Simulation summary

Calculations on Ga2MnNi3 (P-3m1, trigonal) with SevenNet-0 (machine-learned potential) yield a bulk modulus B of 145 GPa. Calculations on Lu2AsTe (R-3m) with PET-MAD-S 1.6 (machine-learned potential) yield a bulk modulus B of 78 GPa. Calculations on Zr2SSe2Te (Cm) with rVV10 yield a bulk modulus B of 31 GPa. Calculations on HfN2OTi (I4mm, tetragonal) with DFT (PBEsol) yield a bulk modulus B of 168 GPa. With DFT (PBEsol), we obtain for CdF6K2 (Fm-3m, cubic) a bulk modulus B of 19 GPa. Calculations on TeZn (F-43m, cubic) with AFQMC yield a bulk modulus B of 51 GPa. In the lab, it shows a bulk modulus of 51 GPa. With DFT (PBEsol), we obtain for Ba4LiZn (P4/mmm, tetragonal) a bulk modulus B of 12 GPa. With SevenNet-0 (machine-learned potential), we obtain for HgMgSe3TeZn2 (Cm, monoclinic) a bulk modulus B of 46 GPa.